Calculated properties

According to GGA-PBEsol, Ru5Ti3 in Im-3m, No. 229 has a volume of 14 Å³/atom.
As measured, unstrained AgNO2 (Imm2) has a volume of 14.10 Å³/atom (diffraction). At the r²SCAN+D4 level, silver nitrite (AgNO2) in Imm2, No. 44 (-1.2% [100] uniaxial strain) shows a volume of 13 Å³/atom.